Computed values

TiPd₂Sn [I4/mmm, No. 139]
functional: DFT-PBEsol
θD from the mean sound velocity: 218.4 K
expt.: Debye temperature = 237 K (polycrystal, calorimetric, low-temperature specific heat)

La₃As₂S [Immm, No. 71]
functional: DFT-r2SCAN
E_form: -2.08 eV/atom

Cu2GeS3 [Imm2], Si substituting for Ge, 1 in 5
functional: DFT (LDA)
remark: doubtful: it includes the strain energy of another functional's geometry
energy of substitution: -0.87 eV

PtTe₅ [Cmmm, No. 65]
functional: DFT-PBEsol
E_form: -0.15 eV/atom

SrPt₂SnAs (010) surface [P2₁/m, No. 11], film thickness 4.5 Å
functional: DFT-PBEsol
workfunction: 3.52 eV

Pb₄STe₂Se [C2/m, No. 12]
functional: PET-OMAD-S (machine-learned potential)
ΔH_mix relative to Pb₄SSe₃ (R-3m) and Pb₄STe₃ (R-3m): 1.013 meV per atom

CdHg₂Te₃ (010) surface [Cc, No. 9], film thickness 13.8 Å
functional: HISS
ionisation energy: 5.61 eV

KBr3 [P-1], (001) surface, 14.0 Å film
functional: N12-SX
computed band gap: 3.01 eV

CaGe2O5 [P-1]
functional: SCAN+rVV10
computed largest eigenvalue gap in the neighborhood of the Fermi level: 3.279 eV
computed HOMO-LUMO gap: 3.279 eV

ZnCrPO5 [P-1], neutral Li interstitial, 32-atom cell
functional: DFT-PBEsol
remark: doubtful
M_tot per cell: 0.215 μB
largest local spin magnetic moment μ_spin: 2.645 μB

Y₄AsSe₃ [Pm-3m, No. 221], neutral yttrium interstitial, 32-atom host supercell
functional: HISS
DOS near EF (about ±0.4 eV): 0.377 states/eV per atom

Sr₉Sn₃O₂ [P-3m1, No. 164], antimony atom occupying a tin lattice site (site 2 of 2), 1/6 substitution
functional: DFT-PBEsol
energy of substitution: -0.34 eV

CuC₃NH₄I [P-1, No. 2], 2D slab, 2 ML
functional: r2SCAN+D4+SOC
ionisation energy: 4.40 eV

Ba2MgSeO6 [Fm-3m], neutral H interstitial, 40-atom cell
functional: BLYP
computed largest eigenvalue gap in the neighborhood of the Fermi level: 1.783 eV
computed HOMO-LUMO gap: 0.000 eV

TiRh₅Ga₄ (110) surface [P4/mmm, No. 123], film thickness 8.3 Å
functional: r2SCAN+SOC
workfunction: 4.74 eV

MgCN₂, film, in (11-20) orientation,, approx. thickness 8 Å, Cd instead of the outermost Mg
functional: DFT-PBEsol
avg. NN distance rNN: 1.454 Å
distance between the outermost atomic planes: 6.725 Å
substituent–host NN distance in the slab: 2.112 Å

Pb2FeBiO6 [C2/m], (010) surface, 11.3 Å film
functional: DFT-r2SCAN
remark: not the ground state
largest local spin magnetic moment μ_spin: 2.330 μB

NbMo [Fd-3m, No. 227]
functional: DFT-PBEsol
computed band gap: 0.00 eV

Ni₂Cu₄Al (11-20) surface [R3m, No. 160], film thickness 3.8 Å
functional: DFT-PBEsol
E_surf: 1.96 J/m2

TeSO4 [Ima2], (010) surface, 12.3 Å film
functional: DFT-HSE06
ionisation energy: 7.99 eV

Ba₂HfO₄ [I4/mmm, No. 139]
functional: r2SCAN+D3(BJ)
cell volume per atom: 16.6 A^3/atom

ScHf3Pt2, (110) film, about 8 Å thick (on the ordered crystal's own axes), with Ti for the outermost Sc
functional: DFT-HSE06
DOS near EF (about ±0.2 eV): 0.546 states/eV per atom
spin polarisation in the vicinity of the Fermi level: 1.52 %
largest local spin magnetic moment μ_spin: 1.230 μB

Al₃InGa₆P₁₀ [P1, No. 1]
functional: DFT-r2SCAN
cell volume per atom: 20.8 A^3/atom

Ta₂Ni₃Zn (10-10) surface [P6₃/mmc, No. 194], film thickness 12.6 Å
functional: vdW-DF3-opt1
workfunction: 4.60 eV